crystal; space group; case; method; remark; result; lab value
trigonal Na₃Nb₂BiO₉; No. 164; -; MACE-MPA-0 (machine-learned potential); without LO-TO splitting; highest phonon wavenumber at q = 0 (without LO–TO splitting) 853 1/cm; -
monoclinic GeSe₂O₆; No. 14; +0.5% (100) biaxial strain; r²SCAN; without LO-TO splitting; highest phonon wavenumber at q = 0 (without LO–TO splitting) 857 1/cm; -
monoclinic Zn₃Sn₃Sb₄P₂; No. 8; -; r2SCAN+SOC; doubtful: it includes the strain energy of another functional's geometry; mixing enthalpy with respect to R3m ZnSnP₂ and R3m ZnSnSb₂ 27.44 meV/atom; -
hexagonal YHfCu₄Al₂; No. 187; -; rVV10; -; DOS within ~0.2 eV of EF 0.396 states/eV per atom; -
rhombohedral Mg₂Co₃Ga; No. 166; +2% (0001) biaxial strain; GGA-PBEsol; -; mean atomic volume 14 Å³ per atom; -
Zr2MoC; P-6m2; -; BEEF-vdW; -; mean atomic volume 17 Å³ per atom; -
MoW3C4; Cm; -; HSE; -; mean atomic volume 11 Å³ per atom; -
Rh3PtGa2; P-3m1; -; DFT-LDA; doubtful: it includes the strain energy of another functional's geometry; enthalpy of formation -0.5 eV/atom; -
TlHF2; R-3m; -; r²SCAN; -; mean atomic volume 19 Å³ per atom; -
rhombohedral PtAl₄; No. 166; -; SevenNet-l3i5 (machine-learned potential); -; "modulus of rigidity (Hill average) 20.13 GPa; Hill-averaged Young's modulus 56.52 GPa; elastic stiffness constant C11 116.9 GPa; elastic stiffness constant C12 84.19 GPa; elastic stiffness constant C13 81.83 GPa; elastic stiffness constant C33 161.1 GPa"; -
ScInAl2N4; C2/m; +2% biaxial strain in the (001) plane; HSE; -; calculated lowest direct bandgap 3.196 eV; -
L12 PdCu₃; -; -; GGA-PBEsol; -; "electron-phonon coupling constant λ 0.115; electron mean free path at 300 K 32.57 nm"; -
TiMo3S2Se6; P3m1; -; r2SCAN+D3(BJ); -; mean atomic volume 20 Å³ per atom; -
TiSnPtS6; R3; at 2 GPa; r2SCAN0; -; calculated band gap 2.0 eV; -
monoclinic In₆SbAs₅; No. 8; -; BEEF-vdW; -; DOS within ~0.4 eV of EF 0.120 states/eV per atom; -
AgCd2AlO4; I-42m; -; GGA-PBEsol; -; mean atomic volume 14 Å³ per atom; -
rhombohedral IrPt₃Rh₄; No. 166; under 4.5 GPa; GGA-PBEsol; -; mean atomic volume 14 Å³ per atom; -
rhombohedral InGa₄P₄Sb; No. 160; -; GGA-PBEsol; without LO-TO splitting; highest phonon wavenumber at q = 0 (without LO–TO splitting) 366 1/cm; -
Sc4SiGeS2; I-4m2; -; HSE; -; lowest zone-center optical phonon frequency (negative if imaginary) 118.5 1/cm; -
monoclinic SnGe₃S₂Se₆; No. 6; -; BEEF-vdW; -; enthalpy of formation -0.2 eV/atom; -
tetragonal BaHfN₂; No. 122; -; RS-DDH; -; calculated band gap 3.3 eV; BaHfN2 (P4/nmm): band gap 2.17 eV (polycrystal, optical absorption edge)
orthorhombic Nb₃V₂Cr; No. 65; +2.4% (001) biaxial strain; vdW-DF3-opt2; -; calculated band gap 0.0 eV; -
L10 VPt; -; +3% (100) biaxial strain; PBEsol+SOC; -; "DOS within ~0.2 eV of EF 0.800 states/eV per atom; mean Fermi velocity ⟨vF⟩ 4.096 10⁵ m/s"; -
tetragonal Ga₃B₄P₇; No. 119; under 3 GPa; AM05; -; calculated lowest direct bandgap 0.262 eV; -